Computed values

Rb2NbF4 (I4/mmm) | DFT-PBEsol | DOS near EF (about ±0.2 eV): 0.748 states/eV per atom
HfZr2Co3Zn3In3 (Imm2, #44), (001) in-plane biaxial strain of +1.5%, no out-of-plane cell relaxation | DFT (r2SCAN) | softest optical mode frequency at q = 0 (negative if unstable): 42.09 cm^-1
InAl4P4Sb (R3m) | DFT-PBEsol (remark: doubtful: the differences between the cells may be largely numerical noise or rounding) | c-axis component of the lattice thermal conductivity tensor at 300 K: 14.17 W m⁻¹ K⁻¹
HfNbO4 (I-4m2), at 8 GPa | DFT (r2SCAN) | relative volume change: -4.509 %
BaSbO3 (R-3, #148) | DFT (r2SCAN) | heat of formation: -2.20 eV per atom
NbW2S4Te2 (Cm, #8), under 4.5 GPa pressure | HISS | DOS near EF (about ±0.2 eV): 0.268 states/eV per atom
Ru2AgCu5 (P4/mmm, #123) | r2SCAN+SOC | heat of formation: 0.28 eV per atom
HgBe3S2Se2 (Pmm2, #25), (001) in-plane biaxial strain of +1.6%, no out-of-plane cell relaxation | MACE-MPA-0 (machine-learned potential) | energy relative to the unstrained structure: 4.461 meV atom⁻¹ | average in-plane stress (σxx + σyy)/2 (tensile > 0): 2.323 GPa
ZrNiCdAl (P-6m2) | SevenNet-0 (machine-learned potential) | heat of formation: -0.23 eV per atom
Ba3Hf2O7 (I4/mmm), +1.5% biaxial strain in the (100) plane | GW (G0W0@r2SCAN) | computed E_gap: 5.01 eV
Na8SeS3 (Pm-3m, #221) | mBJ | computed E_gap: 4.79 eV
Ti2WIn (P4/mmm, #123), [110] axis strained uniaxially by +3% | TM | DOS near EF (about ±0.2 eV): 0.614 states/eV per atom | average band velocity magnitude at EF: 3.481 10⁵ m/s | energy relative to the unstrained structure: 9.792 meV atom⁻¹ | axial stress under uniaxial loading (tensile positive): 6.394 GPa
HgTe (F-43m, #216), (001) in-plane biaxial strain of -4.5%, no out-of-plane cell relaxation | Stillinger-Weber (force field) (remark: without LO-TO splitting) | maximum zone-center phonon frequency (no LO-TO splitting): 186 cm^-1 [lab value: HgTe (zinc blende, F-43m): highest zone-centre phonon 116 cm⁻¹ (film, 1.5 K, resonant Raman scattering)]
L12 AuTi3 | MACE-MPA-0 (machine-learned potential) | volume per atom: 16.8 Å^3/atom [lab value: volume 17.83 Å³/atom (diffraction)]
Li2ZnI4 (Cmmm, #65) | PET-OMAD-S+D3(BJ) (machine-learned potential) | modulus of rigidity (Hill average): 17.56 GPa | Young's modulus (Voigt–Reuss–Hill average): 42.54 GPa | Poisson's ratio (Hill): 0.211 | longitudinal acoustic velocity (polycrystalline average): 2.998 km/s | speed of sound (shear waves, polycrystal): 1.814 km/s | Debye temperature ΘD from the average sound velocity: 201.3 K
MnGa2S2O2 (C2, #5) | DFT-PBEsol (remark: not the ground state) | volume per atom: 16.7 Å^3/atom